Calculated properties

crystal & space group & case & method & result & measured \\
\hline
Ga2AlAs3 & Imm2 & Hg substituting for Ga, 1 in 10 & DFT (PBEsol) & lattice constant a 4.040 Å; lattice constant b 12.07 Å; lattice constant c 5.727 Å; mean distance from the doped site to its 4 nearest neighbours 2.594 Å; change in volume per atom 1.162 % & - \\
ordered In0.5Ga0.5Se & P3m1, trigonal & - & r2SCAN+D3(BJ) & lattice constant a 3.882 Å; lattice constant c 24.76 Å & - \\
TiSiC2 & P3m1, trigonal & indium-for-silicon substitution (site 3 of 3), In doping level: 16.7% & DFT (PBEsol) & lattice constant a 3.214 Å; lattice constant c 16.15 Å; mean distance from the doped site to its 4 nearest neighbours 2.167 Å; change in volume per atom 3.917 % & - \\
SnSi4Ge5 & Cm & Al substituting for Si (site 1 of 4), 1 in 12 & DFT (PBEsol) & lattice constant a 13.27 Å; lattice constant b 3.988 Å; lattice constant c 9.800 Å; mean distance from the doped site to its 4 nearest neighbours 2.459 Å; change in volume per atom 0.629 % & - \\
InPd2La & P63/mmc, hexagonal & lead-for-indium substitution, 1-in-8 replacement & DFT (PBEsol) & lattice constant a 4.639 Å; lattice constant c 9.190 Å; mean distance from the doped site to its 6 nearest neighbours 2.826 Å; change in volume per atom 0.354 % & - \\
M'-type TaYO4 & - & - & DFT-LDA & lattice constant a 5.067 Å; lattice constant b 5.348 Å; lattice constant c 5.242 Å; density 7.858 g/cm³; mean distance to the nearest neighbour 1.966 Å; β of the conventional cell 96.69 ° & a = 5.295, b = 5.46, c = 5.108 Å (M' monoclinic, 300 K, P2/a setting, powder XRD, on the paper's own axes); TaYO4 (M' monoclinic, P2/c): density 7.55 g/cm³ (lightly doped phosphor) \\
HfPtSi & Pnma & - & DFT (PBEsol) & lattice constant a 6.525 Å; lattice constant b 3.865 Å; lattice constant c 7.493 Å & a = 6.544, b = 3.88, c = 7.5 Å (X-ray diffraction, on the paper's own axes) \\
GeS2 & Ibam, orthorhombic & ε_biaxial = -2.4%, strain plane (001) & rVV10 & lattice constant a 5.658 Å; lattice constant b 8.782 Å; lattice constant c 5.961 Å & - \\